First-principles data

Task: estimate the HISS+SOC result for the (100) surface of BaSrSi (Pnma) (8.4 Å film).
Answer: electron affinity 1.61 eV

Task: estimate the DFT-r2SCAN result for TaVW4 (P4/mmm).
Answer: N(E) within ~0.4 eV of EF 0.483 states/eV per atom

Task: estimate the SCAN+rVV10 result for Bi substituting for Sb (next to 4 In) in AlIn5P3Sb3 (Cm, monoclinic) (1 out of 9).
Answer: calculated energy gap between occupied and unoccupied states 0.000 eV

Task: estimate the DFT-HSE06 result for the (010) face of GaBiSe3 (P21/m, monoclinic) (7.8 Å thick layer) (remark: doubtful: the cells may differ in a second way, such as a distortion that only some of them made, so their differences needn't come from the stated change).
Answer: calculated Eg^dir 2.230 eV

Q: What does Stillinger-Weber (force field) give for Zn3Se2Te (P63mc, hexagonal)?
A: The elastic stiffness c44 is 25.50 GPa and the Poisson's ratio νH in the Hill approximation is 0.316.

Q: What does MACE-MPA-0 (machine-learned potential) give for the (100) face of TlThTe2Br (P21/m, monoclinic) (9.1 Å thick layer)?
A: The E_surf is 0.04 J/m².

Q: What does DFT-HSE06 give for Cd substituting for Mg in BiAuMgTe3 (P21/m, monoclinic) (1 out of 4)?
A: The substitution energy is 0.86 eV.

Q: What does DFT-PBEsol give for Si substituting for As in ScZr2As (Cmcm) (1 in 6)?
A: The N(E) within ~0.4 eV of EF is 0.888 states/eV per atom.

Task: estimate the SCAN+rVV10 result for neutral antisite Al on the As sublattice (site 2 of 2) in ordered AlP0.25As0.75 (I-42m, tetragonal) (64 atoms per supercell, pure elements as reference) (remark: doubtful: it includes the strain energy of another functional's geometry).
Answer: energy of formation 4.10 eV

Q: What does DFT-HSE06 give for C substituting for N (5-fold site) in Sr3Li4Ge2N6 (C2/m, monoclinic) (1 out of 18)?
A: The substitution energy is 3.03 eV.

Q: What does DFT-HSE06 give for neutral antisite Cd on the Zn sublattice (next to 1 S and 3 Se) in ZnCd2SSe2 (P3m1, trigonal) (36 atoms per supercell, pure elements as reference) (remark: doubtful: it includes the strain energy of another functional's geometry)?
A: The energy of formation is 0.21 eV.

Task: estimate the DFT-PBEsol result for the (110) face of ordered Ta0.8Nb0.2W (P4/mmm, tetragonal) (9.1 Å thick layer).
Answer: calculated band gap 0.00 eV

Q: What does MACE-MPA-0 (machine-learned potential) give for the (101) surface of AuAlS2 (P42/m) (4.2 Å film)?
A: The E_surf is 0.33 J/m².

Q: What does DFT-HSE06 give for W4CoCuAl10 (Pmmm)?
A: The N(E) within ~0.4 eV of EF is 0.115 states/eV per atom, the spin polarisation of the electronic states near the Fermi level is -18.54 % and the highest spin moment of any atom is 2.022 μ_B.

Task: estimate the vdW-DF2 result for S substituting for Ge in diamond-cubic Ge (Fd-3m) (1 in 54).
Answer: N(E) within ~0.4 eV of EF 0.105 states/eV per atom

Q: What does DFT-PBEsol give for As substituting for P in SnPt2LaP (Cmme, orthorhombic) (1 out of 6)?
A: The substitution energy is 0.36 eV.

Q: What does DFT-HSE06 give for GeCr2VSeS5 (P1)?
A: The magnetic moment is 0.71 μ_B/atom.

Q: What does DFT-r2SCAN give for a neutral Sb vacancy in Al3PAsSb (C2221) (24-atom cell)?
A: The average outward relaxation of the first-neighbor shell around the defect is -0.280 Å and the maximum host-atom displacement is 0.430 Å.

Task: estimate the DFT-HSE06 result for a neutral Mg monovacancy (next to 3 Ag, 1 Mg and 12 Zn) in Zn8AgMg3 (P3m1, trigonal) (36 atoms per supercell, pure elements as reference) (remark: doubtful: it includes the strain energy of another functional's geometry).
Answer: energy of formation 1.17 eV

Q: What does DFT (LDA) give for a neutral Pd monovacancy (4-fold site) in In4AgPd3Ba2 (C222, orthorhombic) (30 atoms per supercell, pure elements as reference) (remark: doubtful: it includes the strain energy of another functional's geometry)?
A: The energy of formation is 1.17 eV.

Q: What does DFT-HSE06 give for Zn3Pt4Mn (Pmmm, orthorhombic)?
A: The N(E) within ~0.4 eV of EF is 0.183 states/eV per atom, the spin polarisation of the electronic states near the Fermi level is -7.00 %, the polycrystalline shear modulus in the Voigt-Reuss-Hill approximation is 72.50 GPa, the Young's modulus E in the Hill approximation is 191.6 GPa, the highest spin moment of any atom is 4.393 μ_B and the Poisson's ratio νH in the Hill approximation is 0.322.

Q: What does SCAN+rVV10 give for Cu substituting for Sn in Cu3Au-type SnPt3 (dopant: Cu, 25%)?
A: The N(E) within ~0.4 eV of EF is 0.636 states/eV per atom.

Task: estimate the DFT-HSE06 result for the (110) face of Cu3RuY4 (P4/mmm, tetragonal) (9.6 Å thick layer).
Answer: work function 3.34 eV

Task: estimate the DFT-r2SCAN result for eta-Cu3Ti3O.
Answer: unit-cell parameter a 11.17 Å
Experiment gives Cu3Ti3O (Fd-3m) a = 11.24 Å (diffraction).